crystal & symmetry & system & experiment & method & remark & result \\
\hline
orthorhombic BiMnO3 & - & - & - & PBE+U & - & formation energy per atom -1.81 eV/atom \\
Ni2GeSi & Pmc21 & +1.5% biaxial strain in the (001) plane & - & LDA & - & unit-cell parameter a 3.446 Å; b-axis length 5.662 Å; unit-cell parameter c 5.067 Å; calculated density 7.327 g cm⁻³; mean distance to the closest neighbouring atom 2.274 Å; shortest Ni–neighbor distance in the first coordination shell 2.251 Å \\
ordered Ge1.5Si1.5N4 & No. 174 & (0001)-plane biaxial strain: +1% & - & PBEsol & - & E(ε) − E(0) 3.153 meV atom⁻¹; mean in-plane normal stress in the tension-positive convention 4.513 GPa \\
Cr2AlVSe6 & No. 146 & fixed Cr2AlNbSe6 cell & - & PBEsol & doubtful & mean density of states in a window of roughly ±0.2 eV centred on EF 0.224 states/eV per atom; spin polarization near EF 73.12 % \\
Bi2FeAlO6 & No. 12 & under an applied pressure of 2 GPa & - & AM05 & - & volume per atom 10.9 Å3/atom \\
ordered Hf0.5Ti0.5N & No. 123 & uniaxially strained by -1.6% along [110] & - & PBEsol & - & volume per atom 10.3 Å3/atom \\
ordered W0.5Mo0.5S3 & No. 4 & - & - & LDA & - & hole conductivity effective mass (directional harmonic mean) 0.969 m_0 \\
cubic Mo4GaSe8 & - & (111)-plane biaxial strain: +1% & - & PBEsol & doubtful: the cells may differ in a second way, such as a distortion that only some of them made, so their differences needn't come from the stated change & largest atomic spin magnetic moment 0.165 Bohr magnetons; E(ε) − E(0) -2.691 meV atom⁻¹; mean in-plane normal stress in the tension-positive convention 0.661 GPa; mean density of states in a window of roughly ±0.4 eV centred on EF 0.349 states/eV per atom \\
ScInAlGaO6 & No. 146 & (0001)-plane biaxial strain: -0.75% & - & PBEsol & doubtful & hole conductivity effective mass (directional harmonic mean) 1.838 m_0; mean in-plane normal stress in the tension-positive convention -2.999 GPa \\
Ti3SiO8 & No. 12 & fixed Ge3SiO8 cell & - & r²SCAN & - & me* 0.87 m_0 \\
ordered Al0.5Ga1.5O3 & No. 8 & - & - & MACE-MPA-0+D3(BJ) (machine-learned potential) & - & formation energy per atom -2.36 eV/atom \\
KAgH2O2 & No. 28 & - & - & PBEsol & - & formation energy per atom -0.93 eV/atom \\
ordered Hf0.25Zr0.75S2 & No. 111 & - & - & HSE06@PBE & - & calculated smallest valence-to-conduction band gap at the same k-point 2.083 eV \\
Pt3SSe5 & No. 156 & uniaxially strained by -0.5% along [11-20] & - & rev-vdW-DF2 & - & mean density of states in a window of roughly ±0.2 eV centred on EF 0.163 states/eV per atom; E(ε) − E(0) 0.164 meV atom⁻¹; σ (uniaxial, tension positive) -0.595 GPa \\
PdNi2 & No. 194 & under an applied pressure of 2.5 GPa & - & PBEsol & - & volume change -1.219 % \\
ε-Ag3Sn & No. 59 & (010)-plane biaxial strain: +1.5% & - & PET-MAD-S 1.6 (machine-learned potential) & - & E(ε) − E(0) 2.334 meV atom⁻¹; mean in-plane normal stress in the tension-positive convention 1.285 GPa \\
A15 Zr3Au & Pm-3n & - & volume = 20.64 Å³/atom (diffraction) & PBEsol & - & volume per atom 20.2 Å3/atom \\
ordered MoS0.25Se1.75 & No. 6 & - & - & PBE+D3(BJ) & - & calculated density 6.897 g cm⁻³; mean distance to the closest neighbouring atom 2.495 Å; unit-cell parameter a 5.647 Å; b-axis length 3.261 Å; unit-cell parameter c 12.66 Å; conventional unit cell angle β 90.01 degrees \\
Ag3Cd3Sn2 & No. 25 & - & - & r2SCAN+rVV10 & - & calculated bandgap energy 0.00 eV \\
CuF2 & No. 61 & uniaxially strained by -1% along [100] & - & rVV10 & - & calculated smallest valence-to-conduction band gap at the same k-point 0.968 eV \\
WTiO4 & No. 65 & - & - & r²SCAN & - & largest O–ligand distance in the first coordination shell 2.020 Å \\
HgGeSb2 & No. 160 & ε = +1.6% along [0001], all other strain components zero & - & PBEsol & - & mean distance to the closest neighbouring atom 2.701 Å; shortest Sb–neighbor distance in the first coordination shell 2.644 Å; largest Sb–ligand distance in the first coordination shell 2.839 Å \\
HfZr3Se6S2 & - & 2D form & - & PBEsol & - & hole conductivity effective mass (directional harmonic mean) 0.167 m_0 \\
Ag3AsO4 & No. 218 & - & - & rSCAN & doubtful & mean density of states in a window of roughly ±0.4 eV centred on EF 0.050 states/eV per atom \\
GeSiN2O & No. 8 & (001)-plane biaxial strain: +1% & - & PBE & - & calculated bandgap energy 3.52 eV \\
NaZnSb & P4/nmm & - & volume = 24.61 Å³/atom (diffraction) & PET-OMAD-S (machine-learned potential) & - & volume per atom 23.8 Å3/atom \\
ordered In0.5Ga0.5S & - & 2D form & - & HSE06@PBE & doubtful & CBM depth below vacuum 4.27 eV \\
Chevrel-phase Mo6SnS8 & - & - & - & MS2 & doubtful: it includes the strain energy of another functional's geometry & formation energy per atom -0.65 eV/atom \\
GeSi3C3Sn & No. 8 & uniaxially strained by +3% along [100] & - & PBEsol & - & unit-cell parameter a 6.991 Å; b-axis length 6.881 Å; unit-cell parameter c 5.763 Å; calculated density 4.598 g cm⁻³; mean distance to the closest neighbouring atom 2.003 Å; shortest Si–neighbor distance in the first coordination shell 1.915 Å \\
Hf2S & No. 194 & under biaxial strain of +1.5% in the (11-20) plane, other dimensions fixed & - & PBE & - & mean density of states in a window of roughly ±0.2 eV centred on EF 0.435 states/eV per atom; E(ε) − E(0) 8.509 meV atom⁻¹; mean in-plane normal stress in the tension-positive convention 4.634 GPa \\
KLaHfTiO6 & No. 216 & - & - & PBEsol & - & unit-cell parameter a 7.967 Å; calculated density 6.572 g cm⁻³; mean distance to the closest neighbouring atom 2.127 Å \\
HfSiO4 & Fmmm & - & - & r²SCAN & doubtful & hole conductivity effective mass (directional harmonic mean) 1.774 m_0 \\